Computed values

LDA gives CdCl2-type cobaltous chloride (under biaxial strain of -2.25% in the (0001) plane, other dimensions fixed) a highest spin moment of any atom of 2.396 μ_B. When unstrained CoCl2 (rhombohedral, R-3m) is measured, the ordered moment is 3.1 μB (for Co, neutron diffraction).

HSEsol gives monoclinic VTa2MoO8 [Cm] (+1% equibiaxial strain in (001)) a highest spin moment of any atom of 1.672 μ_B.

PBE+U gives rhombohedral FeVO3 [R-3] a highest spin moment of any atom of 4.240 μ_B.

r2SCAN predicts that KSrMnO3 [Cmce] has a highest spin moment of any atom of 3.630 μ_B.

PBE+U predicts that orthorhombic Zn2Gd3Si3 [Cmcm] has a highest spin moment of any atom of 7.060 μ_B.

r2SCAN gives triclinic PtMnBiO5 [P-1] a highest spin moment of any atom of 3.690 μ_B.

PBE+U gives monoclinic CrBa2P2O9 [P2_1/m] a highest spin moment of any atom of 2.240 μ_B.

r2SCAN gives monoclinic NiCo3Mn2O6 [C2/m] a highest spin moment of any atom of 3.930 μ_B.

PBEsol predicts that monoclinic CoMn4Li7O12 [C2] (+2% equibiaxial strain in (001)) (remark: not the ground state) has a highest spin moment of any atom of 3.505 μ_B, a ΔE vs. the undeformed cell of 5.954 meV atom⁻¹ and an avg. in-plane stress (+ = tension) of 6.051 GPa.

HSE06 predicts that cubic ferrous telluride [F-43m] (remark: not the ground state) has a highest spin moment of any atom of 3.251 μ_B. Measurements on FeTe (P4/nmm) find an ordered moment of 2 μB (for Fe, approximate value, slight excess Fe, neutron diffraction).

r2SCAN gives MnTiO3 [R3c] (at 4 GPa) a highest spin moment of any atom of 4.415 μ_B. In the lab, MnTiO3 (R3c) at ambient pressure shows an ordered moment of 3.9 μB (for Mn, at 2 K, by neutron diffraction).

PBEsol gives spinel cadmium dichromium tetraoxide [Fd-3m] (FM state) a highest spin moment of any atom of 2.849 μ_B.

PBE+U gives monoclinic NiSrBaO3 [C2/c] a highest spin moment of any atom of 1.700 μ_B.

PBEsol predicts that tetragonal CuMn3F8 [P-42m] has a highest spin moment of any atom of 4.366 μ_B.

PBEsol predicts that trigonal AlAg2Co2As [P3m1] (remark: doubtful) has a highest spin moment of any atom of 0.000 μ_B.

r2SCAN predicts that rhombohedral FeAg3Li2F8 [R-3m] has a highest spin moment of any atom of 4.280 μ_B.

PBE predicts that orthorhombic Mn3Sr4P5 [Amm2] has a highest spin moment of any atom of 3.370 μ_B.

PBE+U predicts that monoclinic NiMnLa2O6 has a highest spin moment of any atom of 3.190 μ_B. Experimentally, NiMnLa2O6 (double perovskite) has an ordered moment of 3 μB (ceramic, for Mn, neutron diffraction).

r2SCAN gives rhombohedral PdFe3Li3O8 [R-3m] (under biaxial strain of +1.6% in the (0001) plane, other dimensions fixed) a highest spin moment of any atom of 4.120 μ_B, a ΔE vs. the undeformed cell of 5.106 meV atom⁻¹ and an avg. in-plane stress (+ = tension) of 5.536 GPa.

r2SCAN predicts that cubic SnMnLa2O6 [Fm-3m] (under 10 GPa pressure) has a highest spin moment of any atom of 3.772 μ_B.

PBEsol predicts that orthorhombic Fe2LiNaF6 [Amm2] (uniaxial [001] strain of +2%) has a highest spin moment of any atom of 3.417 μ_B, a ΔE vs. the undeformed cell of 1.072 meV atom⁻¹ and a uniaxial tensile stress (negative in compression) of 1.627 GPa.

LDA predicts that orthorhombic Ti3VO8 [C222] (using the NbTi3O8 cell parameters) has a highest spin moment of any atom of 0.835 μ_B.

PBEsol gives trigonal MnCdTe2 [P3m1] (under 1.5 GPa pressure) a highest spin moment of any atom of 4.134 μ_B.

PBEsol gives tetragonal NiK2O2 [I4/mmm] a highest spin moment of any atom of 1.199 μ_B.

PBEsol predicts that CoCuRh4O8 [F-43m] (-2.25% uniaxial strain along [001]) has a highest spin moment of any atom of 2.383 μ_B, a ΔE vs. the undeformed cell of 1.741 meV atom⁻¹ and a uniaxial tensile stress (negative in compression) of -2.265 GPa.

PBE+U predicts that monoclinic V3Cd2O8 [C2/m] has a highest spin moment of any atom of 1.040 μ_B.

r2SCAN predicts that monoclinic V2Cs6O7 [P2_1/c] has a highest spin moment of any atom of 0.870 μ_B.

r2SCAN predicts that orthorhombic MnCaGe2O7 [Ama2] has a highest spin moment of any atom of 2.560 μ_B.

PBE+U gives tetragonal MnTiSr2O6 [P4/mmm] (under 12 GPa pressure) (remark: not the ground state) a highest spin moment of any atom of 2.868 μ_B.

PBEsol+U predicts that Hf2ZrVO8 [Cmmm] (-3.6% biaxial strain in the (001) plane, other dimensions held) has a highest spin moment of any atom of 0.960 μ_B.

r2SCAN predicts that orthorhombic GaNiF5 [Cmcm] has a highest spin moment of any atom of 1.790 μ_B.

revTPSS gives tetragonal nickel tantalate [P4_2/mnm] (FM state) a highest spin moment of any atom of 1.582 μ_B. As measured, NiTa2O6 (P42/mnm) has an ordered moment of 1.93 μB (for Ni, at 2 K, by neutron diffraction, on a powder).